DFT results

| Compound | Space group | System | Theory | Remark | Result | experiment |
|---|---|---|---|---|---|---|
| GeBiSbTe4 | - | sheet | PBE | - | average electron effective mass 0.09 m_e | - |
| Mg2LaTe3F | P-6m2 | - | PET-MAD-S 1.6 (machine-learned potential) | - | volume 26 Å³ per atom | - |
| CuZn6O7 | R3m | - | MACE-MPA-0 (machine-learned potential) | - | volume 12 Å³ per atom | - |
| AgBiO₂ | P6₃/mmc | - | PBEsol | - | frequency of the lowest Γ-point optical mode (negative values denote imaginary frequencies) 10.75 cm-1; average ε∞ 6.652; orientationally averaged refractive index in the long-wavelength limit 2.579 | - |
| KNaAl2Te4 | I422 | - | PBEsol | - | frequency of the lowest Γ-point optical mode (negative values denote imaginary frequencies) 48.44 cm-1; average ε∞ 7.269; orientationally averaged refractive index in the long-wavelength limit 2.696 | - |
| κ-Al₂O₃ | - | -1.2% (010) biaxial strain | r2SCAN | - | lattice parameter a 4.776 Å; b-axis lattice constant 8.389 Å; c-axis lattice parameter 8.825 Å; density ρ 3.831 g/cm³; mean distance to the closest neighbouring atom 1.791 Å; shortest bond length from Al to its first coordination sphere 1.734 Å | Al2O3 (Pna21): a = 4.834, b = 8.31, c = 8.935 Å (diffraction, on the paper's own axes); unstrained Al2O3 (κ, Pna21): density = 3.72 g/cm³ |
| CdI2-type PdTe₂ | - | -3% (0001) biaxial strain | r2SCAN | - | volume 24 Å³ per atom | unstrained PdTe2 (P-3m1): volume = 23.90 Å³/atom (113 K, diffraction) |
| CsNiCl₃ | P6₃/mmc | uniaxially strained by -1.2% along [0001] | PBEsol | - | net magnetization 0.4 μB per atom | - |
| LaI3 | P63/m | - | r2SCAN | - | calculated energy band gap 2.6 eV | LaI3 (Cmcm): band gap = 3.3 eV |
| TiVGe₄ | F222 | -1.6% (001) biaxial strain | PBEsol | - | calculated energy band gap 0.0 eV | - |
| Pb₂GeSn | R3m | - | PBE | - | ΘD (elastic) 129.5 K | - |
| Ba₂RuSnO₆ | P4/mmm | - | SevenNet-0 (machine-learned potential) | not the ground state | Hill shear modulus 68.89 GPa; Young's modulus (Voigt–Reuss–Hill average) 177.1 GPa; C11 219.2 GPa; C12 89.34 GPa; C13 97.74 GPa; C33 231.2 GPa | - |
| MnBr₂ | C2/m | - | r2SCAN+rVV10 | doubtful | average electron effective mass 1.69 m_e | - |
| LaMnSi₂ | Cmcm | (100) in-plane biaxial strain of +3.6%, no out-of-plane cell relaxation | PBE | - | mean distance to the closest neighbouring atom 2.624 Å; shortest bond length from Mn to its first coordination sphere 2.424 Å; longest Mn–neighbour distance in the first coordination sphere 2.435 Å | - |
| Ag2NiO2 | R-3m | - | LAK | - | net magnetization 0.2 μB per atom | - |
| Zn₃MoN₄ | P2₁ | - | r2SCAN | - | average electron effective mass 1.11 m_e | - |
| SiGe | P-3m1 | - | r2SCAN | - | calculated energy band gap 0.3 eV | Si0.5Ge0.5 (alloy, amorphous): optical gap = 1.45 eV (film, hydrogenated a-Si,Ge:H, about 50 at.% Ge, glow discharge, Tauc plot) |
| YPb3 | Pm-3m | - | PET-OMAD-S (machine-learned potential) | - | volume 28 Å³ per atom | volume = 28.05 Å³/atom (diffraction) |
| BaAlAsO₃F₂ | P-62c | - | PBE+D4 | - | hole effective mass (harmonic mean over directions) 5.327 m_e | - |
| LiTiTe₂ | P-3m1 | - | PBEsol | - | density ρ 5.779 g/cm³; mean distance to the closest neighbouring atom 2.799 Å; lattice parameter a 3.859 Å; c-axis lattice parameter 6.907 Å; ⟨dNN⟩ (Te site, 6-fold coordination) 2.819 Å | - |
| Zr₂V₃W₄Mo | Cmm2 | uniaxially strained by +3% along [010] | PBEsol | - | volume 16 Å³ per atom | - |
| CsOs2O6 | Fd-3m | at 6 GPa | r2SCAN | - | volume 14 Å³ per atom | - |
| SnGe2Si3N8 | Pm | +2% uniaxial strain along [010], other dimensions held | PET-OMat-S (machine-learned potential) | - | energy relative to the unstrained structure 5.718 meV atom⁻¹; uniaxial normal stress (compression negative) 7.323 GPa | - |
| RbSO₂F | P2₁/m | +1% (001) biaxial strain | PBEsol | - | calculated energy band gap 4.1 eV | - |